First-principles data

According to PBEsol0, a sulfur-on-oxygen substitution (S_O) (site 4 of 4) in Dion–Jacobson layered perovskite BiCsNb₂O₇ (3.57% S substitution) has a calculated widest DOS gap near the Fermi level E_F of 3.808 eV and a calculated energy gap between occupied and unoccupied states of 3.808 eV.
At the HISS+SOC level, In3BiSe (space group P21/m) shows a calculated band gap of 0.00 eV.
At the DFT-r2SCAN level, a neutral cobalt vacancy defect (v_Co) (14-fold site) in Co₃PdTi₄ (space group R3̄m) (32-site supercell) (remark: doubtful) shows an average outward relaxation of the first-neighbor shell around the defect of -0.007 Å and a max. displacement of host atoms of 0.177 Å.
At the DFT-HSE06 level, a neutral As vacancy (site 5 of 7) in InGa5AlAs7 (space group R3m) (42-atom cell) (remark: doubtful) shows a calculated widest DOS gap near the Fermi level E_F of 0.595 eV and a cell spin magnetic moment of 1 Bohr magnetons.
According to MACE-MPA-0 (machine-learned potential), BiLaSb₃Y₃ (space group Immm) has an E_f of -1.12 eV/atom.
According to MS-PBEl, a bismuth-on-tungsten substitution (Bi_W) in alpha-tungstia (space group P4/ncc) (sublattice concentration 1/8) has a calculated widest DOS gap near the Fermi level E_F of 0.844 eV and a calculated energy gap between occupied and unoccupied states of 0.000 eV. As measured, WO3 (P21/c) has a band gap of 2.7 eV (n-type).
According to DFT-PBEsol, a neutral indium vacancy defect (v_In) in In₂La₆O (space group Fm3̄m) (36-site supercell) has a density of states within about 0.4 eV of the Fermi energy of 1.212 states/eV per atom.
At the GW (G0W0 from r²SCAN) level, a selenium-on-oxygen substitution (Se_O) (site 1 of 5) in BaMgO₇Te₂ (space group Ama2) (sublattice concentration 1/28) shows a calculated widest DOS gap near the Fermi level E_F of 4.017 eV and a calculated energy gap between occupied and unoccupied states of 4.017 eV.
At the DFT-r2SCAN level, the Mg₂NiY (110) surface (space group Cmcm) (t_film = 11.1 Å) shows an electron work function of 3.53 eV.
According to PBEsol+D3, a fluorine-on-oxygen substitution (F_O) (site 3 of 4) in BaGa₄O₇ (space group C2/c) (sublattice concentration 1/14) has a calculated widest DOS gap near the Fermi level E_F of 2.078 eV and a calculated energy gap between occupied and unoccupied states of 0.000 eV.
At the DFT-HSE06 level, Ag₈Al₈Ca₃Sr (space group I4mm) shows a calculated band gap of 0.00 eV.
According to HLE16, the AsBaO₆V (112̄0) surface (space group P312) (t_film = 10.0 Å) has a conduction band minimum below the vacuum level of 6.89 eV.
According to TM, a neutral C vacancy in W2Cr2CN3 (space group P-6m2) (32-atom cell) has a density of states within about 0.4 eV of the Fermi energy of 0.534 states/eV per atom.
At the r²SCANh level, CuAgCdI4 (space group C2) (remark: doubtful: it includes the strain energy of another functional's geometry) shows a ΔH_mix relative to Ag₂CdI₄ (I4̄2m) and Cu₂CdI₄ (I4̄2m) of -0.941 meV atom⁻¹.
At the MS-B86bl level, C₅Hf₂NbTi₂ (space group R3̄m) shows a density of states within about 0.4 eV of the Fermi energy of 0.211 states/eV per atom.
According to DFT-PBEsol, orthorhombic silver indium disulfide has a calculated band gap of 0.40 eV. Experimentally, AgInS2 (Pna21) has a band gap of 1.98 eV (300 K, polarized electroreflectance).
At the TPSS level, a neutral germanium vacancy defect (v_Ge) in As₄GeHg₂Sn (space group I4̄) (supercell size: 32 atoms, reference: pure elements) (remark: doubtful: it includes the strain energy of another functional's geometry) shows a formation energy of 1.23 eV.
According to r²SCAN+D4, the CaLa₂N₄Th (100) surface (space group I4/mmm) (t_film = 10.2 Å) has a conduction band minimum below the vacuum level of 1.42 eV.
According to BEEF-vdW, the Cr₆Ge₆Sc (101̄1) surface (space group P6/mmm) (t_film = 7.6 Å) (remark: doubtful: the cells may be in different spin or electronic states, so their differences needn't come from the stated change) has a density of states within about 0.2 eV of the Fermi energy of 0.712 states/eV per atom.
According to DFT-PBEsol, Cd substituting for La in monoclinic LaTaO4 (space group P21/c) (1 in 4) has a cell spin magnetic moment of 1 Bohr magnetons and a maximum spin magnetic moment on a single atom of 0.140 Bohr magnetons.
At the DD-r²SCANH level, Ca2Ti2S3O3 (space group Fmm2) shows a calculated band gap of 1.75 eV.
According to r²SCANh, AsCaCu (space group P31m) has a calculated widest DOS gap near the Fermi level E_F of 0.241 eV and a calculated energy gap between occupied and unoccupied states of 0.241 eV.
According to HISS, Ba₂BiNbO₆ (space group C2/m) (remark: doubtful) has a hole effective mass m_h* harmonically averaged over directions of 0.386 m0.
At the vdW-DF-C09 level, GeVZr (space group I4/mmm) shows a density of states within about 0.2 eV of the Fermi energy of 0.569 states/eV per atom.